DFT results

| Formula | Space group | Case | Functional | Remark | Result | experiment |
|---|---|---|---|---|---|---|
| As2 P1 Sn1 | R3m | - | r²SCAN+rVV10 | - | bulk modulus 36 GPa | - |
| Nb1 Ni2 V3 | P4/mmm | - | PBEsol | - | lowest zone-center optical phonon frequency (negative if imaginary) 94.65 cm⁻¹ | - |
| As1 Ba2 Ga1 Pd6 | R$\bar{3}$m | -0.5% axial strain in the [0001] direction | AM05 | doubtful: the average over energy may be far from the value at the Fermi level itself, and can even change the other way | DOS near E$_{F}$ (about ±0.2 eV) 0.307 states/eV per atom | - |
| Co1 Hf1 In1 Ti1 | P4mm | +2% axial strain in the [110] direction | PBEsol | - | average lateral strain -0.846 % | - |
| Cu1 Pd1 Sc3 | P2/m | - | HSE06 | - | DOS near E$_{F}$ (about ±0.2 eV) 0.623 states/eV per atom | - |
| In2 Mg3 Ru2 | R$\bar{3}$m | - | PBEsol | - | elastic constant C$_{33}$ 157.9 GPa; elastic constant C$_{44}$ 42.99 GPa; VRH Poisson's ratio 0.285; speed of sound (longitudinal, polycrystalline) 4.715 km/s; polycrystalline shear wave velocity 2.584 km/s; Θ$_{D}$ (elastic) 328.8 K | - |
| Cr3Si | Fm-3m | - | PBEsol | - | Θ$_{D}$ (elastic) 551.3 K | Cr3Si (Pm-3n): Debye temperature = 439 K (film, Bloch-Grüneisen fit with parallel resistor, resistivity fit) |
| Mg2HgZnSe4 | R3m | - | PET-OMat-S (machine-learned potential) | without LO-TO splitting | highest optical phonon frequency at Γ 306 cm⁻¹ | - |
| Sn | P4$_{3}$2$_{1}$2 | - | PBEsol | - | average volume per atom 29.5 Å^3/atom | Sn (I41/amd): volume = 27.06 Å³/atom (298 K, diffraction) |
| As1 Ga2 In2 Sb3 | Pm | - | r2SCAN | - | average volume per atom 30.4 Å^3/atom | - |
| C$_{2}$H$_{4}$N$_{2}$O$_{2}$ | P2$_{1}$/c | at 6 GPa | r²SCAN+D3(BJ) | - | average volume per atom 7.2 Å^3/atom | C2H4N2O2 (P21/c) at ambient pressure: volume = 9.30 Å³/atom (diffraction) |
| Cd1 Mg2 O5 Zn2 | I$\bar{4}$m2 | - | PBEsol | - | ΔE$_{f}$ -1.87 eV per atom | - |
| Cd1 K4 Sn2 Zn1 | C2/m | - | optB86b-vdW | doubtful: it includes the strain energy of another functional's geometry | ΔE$_{f}$ -0.23 eV per atom | - |
| Cu1 Ni6 Os1 | P4/mmm | - | PBEsol | - | average volume per atom 10.9 Å^3/atom | - |
| Au6 Bi3 Sb1 Sn2 | Amm2 | under uniaxial strain of +1.6% in the [001] direction, other dimensions fixed | PBEsol | - | DOS near E$_{F}$ (about ±0.4 eV) 0.434 states/eV per atom; ΔE vs. the undeformed cell 2.905 meV atom⁻¹; σ$_{uniaxial}$ (tensile > 0) 2.293 GPa | - |
| Mo1 Nb2 Ru1 | Fm$\bar{3}$m | - | SOGGA11 | - | average volume per atom 16.0 Å^3/atom | - |
| La4 P2 Sb1 Se1 | P2/m | - | HSE06 | - | lowest zone-center optical phonon frequency (negative if imaginary) 79.57 cm⁻¹ | - |
| CaCoNiGe2 | I-4m2 | -1% biaxial strain in the (001) plane | PBEsol | - | net magnetic moment μ 0.12 μB per atom | - |
| stannite Cu$_{2}$HgGeS$_{4}$ | I$\bar{4}$2m | -1% biaxial strain parallel to (110) | HSE06 | - | a-axis length 5.512 angstrom; lattice constant c 10.49 angstrom; density ρ 5.506 g/cm3; average nearest-neighbor distance 2.294 angstrom; shortest center-to-vertex distance in the Hg coordination polyhedron 2.548 angstrom; maximum distance from Hg to its first-shell neighbors 2.558 angstrom | unstrained Cu2HgGeS4 (stannite, I-42m): a = 5.49, c = 10.55 Å (300 K); unstrained Cu2HgGeS4 (tetragonal, low-temperature modification, I-42m): density = 5.5339 g/cm³ (X-ray density) |
| La2Y2In2O | I4/mmm | - | HSEsol | doubtful: the average over energy may be far from the value at the Fermi level itself, and can even change the other way | DOS near E$_{F}$ (about ±0.2 eV) 0.379 states/eV per atom | - |
| ordered PbSi$_{0.25}$Ge$_{0.75}$ | R3m | - | LDA | - | DOS near E$_{F}$ (about ±0.2 eV) 0.387 states/eV per atom | - |
| P1 Se1 U1 | P4/nmm | - | BEEF-vdW | - | ΔE$_{f}$ -1.06 eV per atom | - |
| Fe2 S3 | C2/m | - | PBEsol | - | DOS near E$_{F}$ (about ±0.2 eV) 0.862 states/eV per atom; spin polarisation of the electronic states near the Fermi level -39.77 %; highest spin moment of any atom 2.679 μB | - |
| Ge2 Ni1 Zr1 | P4/nmm | - | r2SCAN | - | ΔE$_{f}$ -0.60 eV per atom | - |